1. titanium triselenide (Cmcm), +1.2% biaxial strain in the (010) plane: HSE06+D3(BJ) calculated energy gap 0.45 eV
2. ZrMnRh2 (P4/mmm): PBEsol+DMFT largest screened d-shell local moment in the paramagnetic phase 3.778 μB, instantaneous d-shell moment (maximum over sites) 3.902 μB
3. InGaSTe (Ima2): PBEsol mean atomic volume 25.8 Å3/atom
4. ordered Ga0.75Al0.25P0.5As0.5 (Fmm2), +0.5% biaxial strain in the (100) plane: DD-r²SCANH calculated energy gap 1.95 eV
5. CuTaVO6 (P-1), P-1 order with 67% unlike pairs: HSE06 (remark: not the ground state) highest spin moment of any atom 0.763 μB
6. Ru2FeAl (Fm-3m): LDA (remark: not the ground state) single-crystal elastic constant C12 194.2 GPa, single-crystal elastic constant C44 162.6 GPa, highest spin moment of any atom 2.480 μB, magnetocrystalline anisotropy energy (MAE, easy axis positive) 0.000 meV/atom, MCA energy density (+ easy axis, − easy plane) 0.000 MJ/m³, M_orb for the most magnetic atomic species 0.080 μB
7. Co6LiZnGa4 (I4/mmm), +1% biaxial strain in the (100) plane: HSE06 calculated energy gap 0.00 eV
8. ordered Mg0.5Zn0.5SnP2O8 (C2/m), +3% biaxial strain in the (001) plane, other dimensions held: OFR2 calculated smallest valence-to-conduction band gap at the same k-point 2.794 eV
9. VCu8 (I4/mmm), +4.5% uniaxial strain along [001], other dimensions held: PBEsol (remark: not the ground state) net spin moment 0.27 Bohr magnetons per atom
10. beta-MnO2 (P42/mnm), +1.5% biaxial strain in the (001) plane: MACE-MPA-0 (machine-learned potential) mean atomic volume 10.0 Å3/atom [observed: unstrained MnO2 (P42/mnm): volume = 9.24 Å³/atom (diffraction)]
11. FeGaI6 (Cm): r²SCAN+D3(BJ) enthalpy of formation -0.69 eV atom⁻¹
12. rhombohedral double perovskite Ba2BiTaO6: GW (G₀W₀@PBE) calculated energy gap 3.42 eV [observed: Ba2BiTaO6 (R-3): band gap = 3.2 eV (film, 40 nm, optical absorption)]
13. ordered Cd0.4Zn0.6S0.2Se0.8 (R3m): Stillinger-Weber (force field) polycrystalline shear modulus in the Voigt-Reuss-Hill approximation 32.46 GPa, Young's modulus (Voigt–Reuss–Hill average) 83.31 GPa, single-crystal elastic constant C11 115.9 GPa, single-crystal elastic constant C12 43.49 GPa, single-crystal elastic constant C13 37.78 GPa, single-crystal elastic constant C33 107.8 GPa
14. Au3VS3Te (R3m): PBEsol (remark: doubtful) electron effective mass 1.79 m_e
15. MgZrRhIn (F-43m): optB86b-vdW lowest zone-center optical phonon frequency (negative if imaginary) 141.7 cm^-1
16. Re3Ir (Pm-3m), -2% biaxial strain in the (001) plane: SCAN calculated energy gap 0.00 eV
17. Y2HfO5 (Cmcm): r²SCAN harmonic average of the effective mass of holes over crystal directions 1.682 m_e
18. FeZn6 (Fm-3m), +3% biaxial strain in the (111) plane: EV93 mean density of states in a window of roughly ±0.2 eV centred on EF 0.251 states/eV per atom, spin polarisation near the Fermi level 44.93 %, highest spin moment of any atom 1.725 μB
19. β-silver gallium oxide, -0.5% biaxial strain in the (100) plane: PET-OMat-S (machine-learned potential) mean atomic volume 14.2 Å3/atom [observed: unstrained AgGaO2 (Pna21): volume = 13.59 Å³/atom (293 K, diffraction)]
20. LaMn2 (Fd-3m): mBEEF (remark: not the ground state) mean atomic volume 21.8 Å3/atom
21. ordered Hf1.5Ti0.5Fe (Amm2): PBEsol mean density of states in a window of roughly ±0.2 eV centred on EF 1.193 states/eV per atom, spin polarisation near the Fermi level -7.50 %, highest spin moment of any atom 0.380 μB
22. CCl2F3I (Cmce), +2.4% uniaxial strain along [001]: HSE06+D3(BJ) calculated energy gap 3.28 eV
23. V4W (R-3m), at 1.5 GPa: TM calculated energy gap 0.00 eV
24. ScZrNO2 (Imma): HSE06 mean atomic volume 12.3 Å3/atom
25. GaAl2Te3 (C2/m): r²SCAN+D3(BJ) mean atomic volume 31.1 Å3/atom
26. Pb2GeCl6 (R-3m): rVV10 mean atomic volume 29.2 Å3/atom
27. TaMo3S5Te3 (P3m1): SCAN+rVV10 enthalpy of formation -0.74 eV atom⁻¹
28. CaCrIrGe2 (I-4m2): SevenNet-l3i5 (machine-learned potential) (remark: without LO-TO splitting) highest optical phonon frequency at Γ 255 cm^-1
29. Ni2Co3In3 (P-62m), on the lattice of Pd2Co3In3: r²SCAN net spin moment 0.70 Bohr magnetons per atom
30. MoRh3Co2 (P-6m2): PET-OMat-S (machine-learned potential) lowest zone-center optical phonon frequency (negative if imaginary) 70.94 cm^-1
31. ZnHF (Pmn21), on the lattice of MgHF: G0W0+BSE median optical excitation energy 6.088 eV
32. LaScAl2O6 (P-3m1): r²SCAN harmonic average of the effective mass of holes over crystal directions 1.718 m_e, median optical excitation energy 9.656 eV